Simulation summary

compound & symmetry & system & theory & result & measured \\
\hline
In3GaSe4 & P3m1 & Cl substituting for Se (site 1 of 4), 1 in 16 & PBE+D3(BJ) & lattice constant a 3.965 Å; lattice constant c 16.66 Å; mean distance from the doped site to its 3 nearest neighbours 2.741 Å; change in volume per atom -0.094 % & - \\
kesterite copper zinc tin selenide & #82 & - & DFT-PBEsol & lattice constant a 5.674 Å; lattice constant c 11.30 Å & a = 5.702, c = 11.352 Å (powder) \\
Cu$_2$AgCo & #156 & - & DFT (r2SCAN) & lattice constant a 2.634 Å; lattice constant c 8.657 Å; density 9.386 g/cm³; mean distance to the nearest neighbour 2.550 Å; mean distance from Co to its 12 nearest neighbours 2.646 Å & - \\
GaInAsSb & #156 & - & DFT-PBE & lattice constant a 4.366 Å; lattice constant c 7.245 Å; density 5.293 g/cm³; mean distance to the nearest neighbour 2.653 Å; shortest distance between two atoms 2.623 Å & - \\
CdPbTe$_2$ & #166 & substitutional antimony on the lead site, 1 in 7 & DFT-PBE & lattice constant a 4.487 Å; lattice constant c 21.84 Å; mean distance from the doped site to its 6 nearest neighbours 3.140 Å; change in volume per atom -0.670 % & - \\
layered hexagonal aluminium nitride & #194 & - & DFT-PBEsol & lattice constant a 3.302 Å; lattice constant c 4.140 Å & - \\
Mo$_3$W$_2$Nb & #38 & - & DFT-PBE & lattice constant a 3.185 Å; lattice constant b 4.521 Å; lattice constant c 13.50 Å; density 12.78 g/cm³; mean distance to the nearest neighbour 2.737 Å; shortest distance between two atoms 2.722 Å & - \\
C$_2$Si$_3$ & #8 & substitutional boron on the silicon site (site 2 of 6), 16.7% B & DFT-PBEsol & lattice constant a 16.48 Å; lattice constant b 3.063 Å; lattice constant c 4.512 Å; mean distance from the doped site to its nearest neighbour 1.597 Å; change in volume per atom -7.809 % & - \\
AlInCu & #69 & - & DFT-PBEsol & lattice constant a 5.076 Å; lattice constant b 8.847 Å; lattice constant c 9.023 Å; density 6.732 g/cm³; mean distance to the nearest neighbour 2.636 Å; shortest distance between two atoms 2.538 Å & - \\
VTaTi$_2$Si$_4$ & #47 & - & DFT-PBEsol & lattice constant a 3.480 Å; lattice constant b 4.333 Å; lattice constant c 7.477 Å; density 6.481 g/cm³; mean distance to the nearest neighbour 2.534 Å; mean distance from V to its 12 nearest neighbours 2.705 Å & - \\
ZnMgO$_2$ & #8 & substitutional nitrogen on the oxygen site (site 5 of 6), 5.56% N & DFT-PBE & lattice constant a 11.84 Å; lattice constant b 3.322 Å; lattice constant c 7.756 Å; mean distance from the doped site to its 4 nearest neighbours 2.034 Å; change in volume per atom 0.582 % & - \\
Ga$_9$InAl$_2$N$_{12}$ & #8 & - & DFT-PBEsol & lattice constant a 11.78 Å; lattice constant b 9.599 Å; lattice constant c 5.533 Å & - \\
ThCr2Si2-type Pd$_2$BaAs$_2$ & #139 & substitutional strontium on the barium site, 1 in 5 & DFT (r2SCAN) & lattice constant a 4.487 Å; lattice constant c 10.42 Å; mean distance from the doped site to its 18 nearest neighbours 3.466 Å; change in volume per atom -1.412 % & - \\
In4Te2SeS & Pm & - & PBE+D3(BJ) & lattice constant a 7.152 Å; lattice constant b 4.133 Å; lattice constant c 8.709 Å; density 5.535 g/cm³; mean distance to the nearest neighbour 2.704 Å; β of the conventional cell 105.8 ° & - \\
CdSnO3 & Pnma & - & DFT-PBEsol & lattice constant a 5.587 Å; lattice constant b 7.903 Å; lattice constant c 5.469 Å; density 7.677 g/cm³; mean distance to the nearest neighbour 2.102 Å; shortest distance between two atoms 2.057 Å & a = 5.575, b = 7.871, c = 5.459 Å (powder, on the paper's own axes), density 7.615 g/cm³ (perovskite type, X-ray cell volume) \\
WSiC$_2$ & #156 & substitutional aluminum on the silicon site (site 1 of 2), 1 in 8 & DFT-PBEsol & lattice constant a 3.122 Å; lattice constant c 11.00 Å; mean distance from the doped site to its 4 nearest neighbours 1.983 Å; change in volume per atom 1.165 % & - \\
BAl3As4 & Amm2 & Si substituting for B, 1 in 4 & DFT-PBEsol & lattice constant a 3.915 Å; lattice constant b 7.804 Å; lattice constant c 11.00 Å; mean distance from the doped site to its 4 nearest neighbours 2.482 Å; change in volume per atom 2.464 % & - \\
V$_3$WO$_8$ & #25 & substitutional nitrogen on the oxygen site (site 5 of 6), 12.5% N & DFT (r2SCAN) & lattice constant a 3.902 Å; lattice constant b 6.123 Å; lattice constant c 8.295 Å; mean distance from the doped site to its 3 nearest neighbours 1.909 Å; change in volume per atom -1.336 % & - \\
Cs2FCl & R-3m & Sr substituting for Cs, under -1.2% of biaxial strain in the (0001) plane (on the ordered crystal's own axes), 1 in 14 & DFT-PBEsol & lattice constant a 4.427 Å; lattice constant c 22.50 Å; mean distance from the doped site to its 6 nearest neighbours 2.681 Å; change in volume per atom -1.427 % & - \\
R8 Si & R-3 & under -1% of biaxial strain in the (0001) plane & DFT-PBEsol & lattice constant a 9.275 Å; lattice constant c 5.642 Å & - \\
Cu2InAlO4 & R-3m & - & DFT (r2SCAN) & lattice constant a 3.067 Å; lattice constant c 34.73 Å & - \\
MoTaC$_2$ & #187 & substitutional niobium on the tantalum site, 25% Nb & DFT (r2SCAN) & lattice constant a 2.977 Å; lattice constant c 5.699 Å; mean distance from the doped site to its 6 nearest neighbours 2.275 Å; change in volume per atom 0.011 % & - \\
Si$_7$C & #38 & substitutional magnesium on the silicon site (site 5 of 5), 1 in 28 & DFT-PBE & lattice constant a 3.686 Å; lattice constant b 7.286 Å; lattice constant c 10.65 Å; mean distance from the doped site to its 4 nearest neighbours 2.558 Å; change in volume per atom 1.189 % & - \\
Ba2ScTaO6 & Amm2 & N substituting for O (next to 2 Ta), 1 in 18 & DFT-PBE & lattice constant a 8.391 Å; lattice constant b 5.884 Å; lattice constant c 5.890 Å; mean distance from the doped site to its 2 nearest neighbours 2.022 Å; change in volume per atom 0.097 % & - \\
Al$_2$Ga$_4$P$_5$N & #5 & substitutional silicon on the aluminum site, 1 in 6 & DFT (r2SCAN) & lattice constant a 5.312 Å; lattice constant b 15.68 Å; lattice constant c 5.293 Å; mean distance from the doped site to its nearest neighbour 1.825 Å; change in volume per atom -0.211 % & - \\
PNbS$_4$ & #82 & - & DFT-PBEsol & lattice constant a 5.629 Å; lattice constant c 9.256 Å & - \\
Zn$_6$Mg$_6$S$_5$ClSe$_6$ & #156 & middle pair & DFT-PBE & lattice constant a 8.211 Å; lattice constant c 19.91 Å; shortest distance between the two Cl atoms 5.717 Å & - \\
GaTlSSe & #156 & - & PBE+D3(BJ) & lattice constant a 3.848 Å; lattice constant c 15.96 Å; density 6.250 g/cm³; mean distance to the nearest neighbour 2.537 Å; mean spacing of the layers 7.979 Å & - \\
TaMo3S8 & Pmm2 & P substituting for S (site 1 of 4), 1 in 16 & PBE+D3(BJ) & lattice constant a 3.190 Å; lattice constant b 11.90 Å; lattice constant c 5.526 Å; mean distance from the doped site to its 3 nearest neighbours 2.452 Å; change in volume per atom -0.412 % & - \\
A15 Nb3Al & Pm-3n & - & DFT-PBEsol & lattice constant a 5.139 Å & a = 5.182 Å (polycrystal, X-ray diffraction) \\
CSi$_3$ & #160 & - & DFT-PBE & lattice constant a 3.401 Å; lattice constant c 17.74 Å & - \\
palladium monoselenide & #194 & - & DFT-PBEsol & lattice constant a 3.822 Å; lattice constant c 5.639 Å; density 8.629 g/cm³; mean distance to the nearest neighbour 2.619 Å; mean distance from Se to its 6 nearest neighbours 2.619 Å & PdSe (P42/m): density 7.8 g/cm³ \\